## Ti4Pb (space group I4/m), (310) surface
DFT (r2SCAN) results
workfunction: 4.00 eV

## InSn6Te8 (space group R-3), (0001) surface
r²SCAN+rVV10 results
workfunction: 5.15 eV

## ZrMoSi (space group Pnma), (112) surface
DFT (r2SCAN) results
workfunction: 4.15 eV

## MnPtZn2 (space group Pmmn), (001) surface
DFT (r2SCAN) results
workfunction: 4.54 eV

## Mn2Al2Sb (space group C2/m), (201) surface
DFT (r2SCAN) results
workfunction: 4.13 eV

## CoNi (space group Pmma), (111) surface
DFT (r2SCAN) results
workfunction: 4.76 eV

## Rh (space group Fm-3m), (110) surface
r²SCAN+rVV10 results
workfunction: 4.58 eV
experiment: work function = 4.8 eV ((110) face)

## Ag3SnTe3 (space group R-3), (0001) surface
r²SCAN+rVV10 results
workfunction: 4.69 eV

## Y6Co2Hg (space group Immm), (110) surface
DFT (r2SCAN) results
workfunction: 3.29 eV

## Mn3Fe2 (space group R-3m), (01-15) surface
DFT (r2SCAN) results
workfunction: 4.26 eV

## Mg2ZrIr3 (space group Cmmm), (110) surface
DFT (PBEsol) results
workfunction: 4.06 eV

## Hf2CuGe4 (space group Cmcm), (170) surface
DFT (r2SCAN) results
workfunction: 4.39 eV

## UFeZn2 (space group P21/m), (100) surface
DFT (r2SCAN) results
workfunction: 4.10 eV

## CsWN2 (space group Fd-3m), (110) surface
DFT (r2SCAN) results
workfunction: 1.54 eV

## BaNi2P4 (space group Immm), (110) surface, no spin
DFT (r2SCAN) results
workfunction: 2.61 eV

## ZrOsSi (space group Pnma), (101) surface
DFT (r2SCAN) results
workfunction: 3.57 eV

## ZrAu3 (space group Pmmn), (021) surface
r²SCAN+rVV10 results
workfunction: 4.58 eV

## Ti3Mn2Rh (space group P4/mmm), (100) surface
DFT (r2SCAN) results
workfunction: 3.61 eV

## Ta5GaSn2 (space group I4/mcm), (101) surface
DFT (r2SCAN) results
workfunction: 4.37 eV

## Zr3ZnGa3 (space group C2/m), (100) surface
DFT (r2SCAN) results
workfunction: 3.83 eV

## ZrCu2Si2 (space group I4/mmm), (114) surface
DFT (r2SCAN) results
workfunction: 4.32 eV

## NiZnGa4 (space group I4/mcm), (100) surface, no spin
RPBE results
workfunction: 4.06 eV

## Ti3Cu2O (space group P4132), (210) surface
DFT (PBEsol) results
workfunction: 3.57 eV

## BaRuGa3 (space group Pm-3m), (110) surface
DFT (r2SCAN) results
workfunction: 3.28 eV

## NiGaSn (space group F-43m), (110) surface, no spin
DFT (r2SCAN) results
workfunction: 4.63 eV

## Zr5AlSn3 (space group P63/mcm), (10-10) surface
DFT (r2SCAN) results
workfunction: 4.28 eV

## Zr5N2 (space group C2/c), (301) surface
DFT (PBEsol) results
workfunction: 3.12 eV

## YPtAs (space group P63/mmc), (0001) surface
DFT (r2SCAN) results
workfunction: 2.20 eV

## orthorhombic nickel monosilicide (space group Pnma), (012) surface, spin polarization neglected
DFT (r2SCAN) results
workfunction: 4.68 eV
experiment: NiSi (Pnma): work function = 4.84 eV

## Sc2RuCu (space group P4/mmm), (102) surface
r²SCAN+rVV10 results
workfunction: 3.85 eV

## Au2Cd3 (space group R-3m), (01-15) surface
DFT (r2SCAN) results
workfunction: 4.47 eV

## BaPt (space group P63/mmc), (11-24) surface
r²SCAN+rVV10 results
workfunction: 2.53 eV